DFT results

Task: estimate the HSE06 result for a neutral Y antisite on the In site (Y_In) in YScAgIn [F-43m, No. 216] (supercell of 32 atoms).
Answer: density of states within about 0.4 eV of the Fermi energy 0.626 states/eV per atom

Task: estimate the r2SCAN+rVV10 result for Fe3Pt [Pm-3n, No. 223].
Answer: density of states within about 0.4 eV of the Fermi energy 0.499 states/eV per atom, spin polarization around the Fermi energy -46.62 % and max. atomic spin moment m_s 3.075 Bohr magnetons
In the lab, Fe3Pt (Pm-3m) shows an ordered moment of 2.7 μB (for Fe).

Q: What does HSE06+D3(BJ) give for TaMo3S7Se [P3m1, No. 156]?
A: The density of states within about 0.4 eV of the Fermi energy is 0.155 states/eV per atom.

Task: estimate the HSE06 result for a neutral native Ir interstitial (Ir_i) in HfIrGe [Pnma, No. 62] (supercell of 24 atoms).
Answer: density of states within about 0.4 eV of the Fermi energy 0.282 states/eV per atom

Q: What does r²SCAN give for Sc3Te4 [P-1]?
A: The density of states within about 0.4 eV of the Fermi energy is 0.461 states/eV per atom.

Task: estimate the r2SCAN+SOC result for Al substituting for In (next to 6 Au and 4 Cu) in Au3CuIn2 [P4mm] (1 in 8).
Answer: density of states within about 0.4 eV of the Fermi energy 0.322 states/eV per atom

Q: What does r2SCAN+SOC give for a substitutional C impurity at the B site (C_B) in SrIr2B2 [Fddd, No. 70] (substituted fraction x = 1/12)?
A: The density of states within about 0.4 eV of the Fermi energy is 0.192 states/eV per atom.

Task: estimate the WC result for InTe-II (remark: doubtful: the k-mesh, or the interpolation on it, may be too coarse).
Answer: density of states within about 0.4 eV of the Fermi energy 0.470 states/eV per atom

Task: estimate the N12 result for a substitutional I impurity at the Te site (I_Te) (next to 3 Ge and 3 Sc) in a sheet of ScGeTe3 (substituted fraction x = 1/12).
Answer: density of states within about 0.4 eV of the Fermi energy 0.434 states/eV per atom

Task: estimate the HISS result for Sc2NiGa [P4/mmm, No. 123].
Answer: density of states within about 0.4 eV of the Fermi energy 0.407 states/eV per atom

Q: What does r²SCAN give for a substitutional As impurity at the Se site (As_Se) (site 3 of 3) in NbMo3S2Se6 [P-6m2, No. 187] (substituted fraction x = 1/18)?
A: The density of states within about 0.4 eV of the Fermi energy is 0.319 states/eV per atom.

Q: What does HSE06 give for hexagonal Laves phase MgIr2?
A: The density of states within about 0.4 eV of the Fermi energy is 0.556 states/eV per atom.

Task: estimate the HSE06 result for Ir2Pt2Ni3 [C2/m].
Answer: density of states within about 0.4 eV of the Fermi energy 0.459 states/eV per atom, spin polarization around the Fermi energy -6.32 % and max. atomic spin moment m_s 1.323 Bohr magnetons

Q: What does OFR2 give for a substitutional Ga impurity at the Pt site (Ga_Pt) (site 1 of 3) in PtPdSi [Pm, No. 6] (substituted fraction x = 1/12)?
A: The density of states within about 0.4 eV of the Fermi energy is 0.177 states/eV per atom.

Q: What does mBEEF give for a neutral vacancy on the Ga sublattice (V_Ga) in FeCo2Ga [P4/mmm, No. 123] (supercell of 32 atoms)?
A: The density of states within about 0.4 eV of the Fermi energy is 0.506 states/eV per atom, the spin polarization around the Fermi energy is -36.17 %, the M_tot per cell is 47.21 Bohr magnetons and the max. atomic spin moment m_s is 2.963 Bohr magnetons.

Task: estimate the HSE06 result for Au12CuIn3 [P4/mmm, No. 123].
Answer: density of states within about 0.4 eV of the Fermi energy 0.268 states/eV per atom

Task: estimate the PBEsol result for a neutral vacancy on the Au sublattice (V_Au) (site 2 of 3) in Au6Si [P4/mmm, No. 123] (supercell of 28 atoms).
Answer: density of states within about 0.4 eV of the Fermi energy 0.327 states/eV per atom

Q: What does r²SCAN give for a substitutional Hf impurity at the Nb site (Hf_Nb) (site 1 of 2) in ZrNb2WN4 [P3m1, No. 156] (substituted fraction x = 1/8)?
A: The density of states within about 0.4 eV of the Fermi energy is 0.302 states/eV per atom.

Q: What does HSEsol give for a substitutional Pd impurity at the Pt site (Pd_Pt) (site 1 of 2) in D024 TiPt3 (substituted fraction x = 1/24)?
A: The density of states within about 0.4 eV of the Fermi energy is 0.238 states/eV per atom.

Task: estimate the AM05 result for Pt3Al [P4/mbm, No. 127].
Answer: density of states within about 0.4 eV of the Fermi energy 0.545 states/eV per atom

Task: estimate the HSE06 result for neutral B at an interstitial site (B_i) in MgSc2Sn [P4/mmm, No. 123] (supercell of 32 atoms).
Answer: density of states within about 0.4 eV of the Fermi energy 0.670 states/eV per atom

Task: estimate the PBEsol result for a substitutional Zr impurity at the Sc site (Zr_Sc) in LaSc2Zn [P4/mmm, No. 123] (substituted fraction x = 1/16).
Answer: density of states within about 0.4 eV of the Fermi energy 1.168 states/eV per atom

Q: What does HSE06 give for a neutral vacancy on the Al sublattice (V_Al) in Y4Zn3Al [Pmmm, No. 47] (supercell of 32 atoms)?
A: The density of states within about 0.4 eV of the Fermi energy is 0.643 states/eV per atom.

Q: What does HISS give for Ge14Sb2Se19 [R3, No. 146] (large pair separation)?
A: The density of states within about 0.4 eV of the Fermi energy is 0.242 states/eV per atom.